DFT results

tetradymite-type Sb2Te2Se in R-3m / HSE (remark: without spin-orbit coupling) / calculated band gap: 0.35 eV; vs measured: band gap = 0.34 eV (296 K, optical transmission)
Ba3Ti2O7 in I4/mmm / HSE / calculated band gap: 3.39 eV
BeZnGe2As4 in I-4 / r²SCANh / calculated band gap: 1.39 eV
Rb2Se5 in P212121, no. 19 / DD-RSH-CAM with spin-orbit coupling / calculated band gap: 2.09 eV
CaPb3Te4 in Cmmm / HSE / calculated band gap: 1.32 eV
NbIrGe in Pnma, no. 62 / GGA-PBEsol / calculated band gap: 0.00 eV
TaAlB in Cmcm / r²SCAN / calculated band gap: 0.00 eV
CdS (cadmium sulfide) in P6222, no. 180 / HSE06+D3 / calculated band gap: 1.62 eV; vs measured: CdS (P63mc): band gap = 2.42 eV (bulk)
CaMg2Sb2 in P-3m1, no. 164 / HSE / calculated band gap: 1.35 eV
Ag2InBSe4 in I-4, no. 82 / G0W0 with spin-orbit coupling / calculated band gap: 1.55 eV
AgCu2SbS4 in I-42m, no. 121 / r²SCANh / calculated band gap: 0.71 eV
CaAl2Ge2O8 in P-1 / HSE / calculated band gap: 5.85 eV